{"compound": "ErAgOS", "space_group": "I-4m2, #119", "method": "PBE", "a-axis length [Å]": 5.176, "c [Å]": 10.76, "density ρ [g/cm^3]": 7.443, "average nearest-neighbour interatomic distance [Å]": 2.478}
{"compound": "cubic K2SiF6", "system": "+3% uniaxial deformation along [111]", "method": "PBEsol", "remark": "without LO-TO splitting", "highest Γ-point phonon frequency [1/cm]": 718, "experiment": "unstrained K2SiF6 (cubic, Fm-3m): highest zone-centre phonon = 722 cm⁻¹ (powder, infrared and INS)"}
{"compound": "La2AuO4", "space_group": "I4/mmm, #139", "method": "SCAN", "remark": "doubtful: it includes the strain energy of another functional's geometry", "formation energy from the elements [eV/atom]": -2.8}
{"compound": "InGa4N5", "space_group": "R3m, #160", "system": "-1.5% biaxial strain parallel to (0001)", "method": "LDA", "mean atomic volume [Å3/atom]": 12}
{"compound": "Li2GeTeO6", "space_group": "R3, #146", "system": "-1.5% biaxial strain parallel to (11-20), zero out-of-plane strain", "method": "HSE06@PBE", "calculated smallest direct gap [eV]": 3.544, "experiment": "unstrained Li2GeTeO6 (R3): band gap = 4.65 eV (powder, diffuse reflectance)"}
{"compound": "La2ZrCo10Ni6", "space_group": "R3m, #160", "method": "PBE", "a-axis length [Å]": 8.416, "c [Å]": 12.55}
{"compound": "AlGaAs2", "space_group": "Cm", "method": "PBE", "remark": "doubtful: it includes the strain energy of another functional's geometry", "configurational energy (Pm ordering taken as zero) [meV/atom]": -0.205}
{"compound": "CaCu2O2", "space_group": "I41/amd, #141", "method": "PBE", "static k value": 46}
{"compound": "Zr5CuPb3", "space_group": "P63/mcm, #193", "system": "external pressure of 0.5 GPa", "method": "PBE", "lowest optical-branch frequency at the BZ center (negative for an imaginary mode) [1/cm]": 40.11}
{"compound": "Ti2SbP2", "space_group": "P63/mmc, #194", "method": "rev-vdW-DF2", "mean atomic volume [Å3/atom]": 20}
{"compound": "Ti5NbC3N3", "space_group": "Cm, #8", "system": "uniaxial strain ∥ [100]: -2.4%, transverse dimensions constant", "method": "MS2", "calculated band-gap energy [eV]": 0.0}
{"compound": "CdAlGaS4", "space_group": "I-4, #82", "system": "-3% biaxial strain parallel to (110), zero out-of-plane strain", "method": "mBJ", "calculated band-gap energy [eV]": 3.7}
{"compound": "MgZn3O4", "space_group": "P3m1, #156", "system": "-0.5% biaxial strain parallel to (0001)", "method": "PBE", "remark": "doubtful", "⟨ε_∞⟩": 4.421}
{"compound": "K2CuSb", "space_group": "Cmcm, #63", "system": "-1% biaxial strain parallel to (001)", "method": "r2SCAN", "directionally averaged hole effective mass (harmonic mean) [mₑ]": 1.369, "strain energy E_s [meV/atom]": 0.877, "mean in-plane stress σ_∥ (positive = tensile) [GPa]": -0.372}
{"compound": "NaLiNb2O6", "space_group": "R3, #146", "system": "+1% biaxial strain parallel to (0001)", "method": "PBE", "lattice strain perpendicular to the (0001) planes [%]": -0.490}
{"compound": "RuPdSi4", "space_group": "P4/mmm", "method": "PBE", "density ρ [g/cm^3]": 5.633, "average nearest-neighbour interatomic distance [Å]": 2.462, "a-axis length [Å]": 4.047, "c [Å]": 5.758, "mean bond length between the Pd site and its 8 nearest neighbours [Å]": 2.516}
{"compound": "MoVS3Te", "space_group": "P3m1", "method": "PBE+D3(BJ)", "net spin moment [μ_B/atom]": 0.1}
{"compound": "Na3Ag2F5", "space_group": "Immm", "system": "+2% uniaxial strain along [001], other dimensions held", "method": "PET-MAD-S 1.6 (machine-learned potential)", "strain energy E_s [meV/atom]": 1.373, "σ (uniaxial, tension positive) [GPa]": 1.590}
{"compound": "ZrS2", "system": "ultrathin sheet, +1.5% uniaxial strain along the shortest lattice vector", "method": "LDA", "lowest optical-branch frequency at the BZ center (negative for an imaginary mode) [1/cm]": 158.5}
{"compound": "HfCu", "space_group": "Pm-3m", "method": "PW91", "remark": "doubtful: it includes the strain energy of another functional's geometry", "total-energy difference E − E_Cm [meV/atom]": 32.77}
{"compound": "Pb3MgNb2O9", "space_group": "P-3m1", "method": "r2SCAN", "formation energy from the elements [eV/atom]": -2.3}
{"compound": "SrInCrO4", "space_group": "I4mm", "method": "PBEsol", "remark": "not the ground state", "density of states N(E) averaged over approximately E_F ± 0.2 eV [states/eV per atom]": 0.256, "spin polarization near E_F [%]": 74.82, "largest atomic spin magnetic moment [μB]": 2.459}
{"compound": "W4S3Se5", "space_group": "P3m1, #156", "method": "GFN1-xTB (tight binding)", "mean atomic volume [Å3/atom]": 18}
{"compound": "K2NiF4-type K2MnF4", "system": "+0.5% biaxial strain parallel to (001)", "method": "PBEsol", "mean atomic volume [Å3/atom]": 16}
{"compound": "trigonal Te", "space_group": "P3221", "system": "-1.5% biaxial strain in the (0001) plane", "method": "PET-OMat-S+D3(BJ) (machine-learned potential)", "remark": "without LO-TO splitting", "highest Γ-point phonon frequency [1/cm]": 134, "experiment": "unstrained Te (crystalline tellurium (helical chains), P3121): highest zone-centre phonon = 144 cm⁻¹ (Raman spectroscopy)"}
{"compound": "W2Mo2Se7Te", "space_group": "Pm", "system": "+2% biaxial strain in the (001) plane", "method": "GFN1-xTB (tight binding)", "calculated band-gap energy [eV]": 0.7}
{"compound": "SiIn", "space_group": "I-4m2, #119", "system": "external pressure of 1 GPa", "method": "PET-OMat-S (machine-learned potential)", "mean atomic volume [Å3/atom]": 21}
{"compound": "WTi3S3Se5", "space_group": "Pm, #6", "method": "PBE+D3(BJ)", "mean atomic volume [Å3/atom]": 20}
{"compound": "CSi3", "space_group": "R3m, #160", "method": "revTPSS", "density of states N(E) averaged over approximately E_F ± 0.2 eV [states/eV per atom]": 0.229, "avg. Fermi velocity v_F [10⁵ m/s]": 8.385}
{"compound": "CdZnS2", "space_group": "P3m1, #156", "system": "+1% biaxial strain parallel to (0001)", "method": "PBE+U", "directionally averaged hole effective mass (harmonic mean) [mₑ]": 0.460}
{"compound": "CoNi3Si8", "space_group": "P4/mmm", "method": "MACE-MPA-0 (machine-learned potential)", "formation energy from the elements [eV/atom]": -0.4}
{"compound": "BiSi3", "space_group": "Im-3m", "system": "+2% biaxial strain in the (001) plane", "method": "WC", "mean atomic volume [Å3/atom]": 21}